First-principles data

Task: estimate the r2SCAN result for LaScNi₂Sn₂ (P3̄m1).
Answer: e-ph resistivity at 300 K (I ∥ ab) 27.84 μΩ cm, e-ph resistivity at 300 K (I ∥ c) 33.57 μΩ cm, electron-phonon mass enhancement parameter λ 0.312 and electron MFP at 300 K 7.077 nm

Q: What does HSE06 give for h-boron nitride (at p = 8 GPa)?
A: The computed Eg (direct) is 5.724 eV.
Measurements on BN (hexagonal (h-BN), P63/mmc) find a smallest direct gap of 6.45 eV (film, doped, 300 K, photocurrent excitation spectroscopy).

Task: estimate the HISS+SOC result for ordered PbSe₀.₈Te₀.₂ (R3̄m) ((0001) in-plane biaxial strain of +2%, no out-of-plane cell relaxation).
Answer: computed Eg (direct) 0.359 eV, energy relative to the unstrained structure 8.126 meV/atom and direction-averaged in-plane stress σip (positive for tension) 2.105 GPa

Q: What does TM give for La3Sb2Se (P-3m1)?
A: The ΔEf is -1.57 eV/atom.

Q: What does Stillinger-Weber (force field) give for Zn₇S₂Te₅ (R3m) (remark: without LO-TO splitting)?
A: The top zone-centre optical mode is 406 cm⁻¹.

Q: What does PBEsol give for Ba₃SnS₄ (Pmm2) (at p = 6 GPa)?
A: The frequency of the lowest Γ-point optical mode (negative values denote imaginary frequencies) is 30.43 cm⁻¹, the ε∞ (isotropic average) is 8.128 and the zero-frequency electronic refractive index (directional average) is 2.851.

Task: estimate the CHGNet 0.3.0 (machine-learned potential) result for RbNiSbF₆ (P3).
Answer: frequency of the lowest Γ-point optical mode (negative values denote imaginary frequencies) 58.06 cm⁻¹

Q: What does PET-OMAD-S (machine-learned potential) give for Sr₂MgAlIn₂ (Cm) (+1.5% [010] uniaxial strain)?
A: The frequency of the lowest Γ-point optical mode (negative values denote imaginary frequencies) is 78.51 cm⁻¹.

Task: estimate the PET-MAD-S 1.6 (machine-learned potential) result for platinous sulfide (P4₂/m) (uniaxial strain ∥ [110]: -4.5%, transverse dimensions constant).
Answer: energy relative to the unstrained structure 26.51 meV/atom and σ_uniaxial (tensile > 0) -11.38 GPa

Task: estimate the optB88-vdW result for PtPd₂Al (I4/mcm).
Answer: electronic DOS in a window of about ±0.4 eV centered on the Fermi energy 0.568 states/eV per atom

Task: estimate the SCAN+rVV10 result for B5PAsSb3 (R3m).
Answer: harmonic average of the effective mass of holes over crystal directions 0.221 mₑ

Q: What does r2SCAN give for sodium orthotantalate (C2/m)?
A: The ΔEf is -2.44 eV/atom.

Q: What does SevenNet-l3i5 (machine-learned potential) give for PbGa2S2Se2 (Cccm) (remark: without LO-TO splitting)?
A: The top zone-centre optical mode is 350 cm⁻¹.

Task: estimate the PBEsol result for ordered Sc₀.₅In₀.₅N (C2/m).
Answer: me* 0.44 mₑ

Q: What does PBEsol give for La₂Co₃Ni (R3̄m)?
A: The ΔEf is -0.12 eV/atom.

Task: estimate the PBEsol result for Cs2NiF5 (P4/mmm) (-2.4% uniaxial strain along [001]).
Answer: highest zone-center phonon frequency of the computed cell 565.0 cm⁻¹, maximum spin magnetic moment on a single atom 0.574 μ_B, energy relative to the unstrained structure 2.558 meV/atom and σ_uniaxial (tensile > 0) -1.714 GPa

Task: estimate the vdW-DF-C09 result for CuNbVO₆ (P1).
Answer: maximum spin magnetic moment on a single atom 0.530 μ_B

Q: What does SCAN give for NiSiO3 (R-3) (-1.5% uniaxial strain along [0001])?
A: The magnetization M is 0.40 μB per atom.

Q: What does PBEsol give for Al₆P₃As₂Sb (P4̄m2)?
A: The me* is 0.28 mₑ.

Q: What does PBEsol give for TiRuRhSn (F4̄3m) (remark: without LO-TO splitting)?
A: The top zone-centre optical mode is 206 cm⁻¹.

Q: What does TM give for W (Im-3m) (+0.5% uniaxial strain along [111])?
A: The basal-plane ρλ is 8.894 10⁻¹⁶ Ω m², the ρλ along the c-axis is 9.043 10⁻¹⁶ Ω m², the energy relative to the unstrained structure is 0.352 meV/atom and the σ_uniaxial (tensile > 0) is 1.728 GPa.

Task: estimate the LDA result for BiGaF₆ (R3̄).
Answer: average volume per atom 13.4 Å3/atom

Q: What does HSE06+BSE give for cubic ceric oxide ((001) in-plane biaxial strain of +2%, no out-of-plane cell relaxation) (remark: doubtful)?
A: The binding energy of the lowest zero-momentum exciton is 0.404 eV, the lowest bright exciton energy is 3.025 eV and the index of refraction n at a wavelength of 589 nm accounting for electron-hole attraction is 2.814.
Measurements on unstrained CeO2 (fluorite, Fm-3m) find a refractive index of 2.2 (infrared).

Q: What does r²SCAN+D3(BJ)-ATM give for β-gallium sesquioxide?
A: The ΔEf is -2.12 eV/atom.
In experiments on Ga2O3 (C2/m), the formation enthalpy is -1083.5 kJ/mol (298 K).

Task: estimate the HSE06 result for Ag2ZnGeSe4 (I-42m).
Answer: computed bandgap energy 0.83 eV

Task: estimate the PBEsol result for NaAg₅Po₂F₂ (I4/mmm) (remark: doubtful: the cell and its end members may not have kept one structure).
Answer: excess enthalpy over a mechanical mixture of Pm3̄m Na₃PoF and Pm3̄m Ag₃PoF -18.93 meV/atom

Q: What does r²SCAN+D3(BJ) give for TiSSe (Pmn2₁)?
A: The electronic DOS in a window of about ±0.4 eV centered on the Fermi energy is 0.265 states/eV per atom.

Task: estimate the OFR2 result for TaSi (Pnma) (+0.5% [001] uniaxial strain).
Answer: computed bandgap energy 0.00 eV

Q: What does HSE06 give for Fe4CoNiB4 (C2/m)?
A: The magnetization M is 1.38 μB per atom.

Task: estimate the PBEsol result for TaNbPt2Pd8 (C2/m).
Answer: average volume per atom 15.0 Å3/atom

Q: What does r²SCAN+rVV10 give for W2Se3Te (P3m1) (remark: without LO-TO splitting)?
A: The top zone-centre optical mode is 303 cm⁻¹.

Task: estimate the CAM-B3LYP result for BiAlO₃ (P4mm).
Answer: computed Eg (direct) 6.527 eV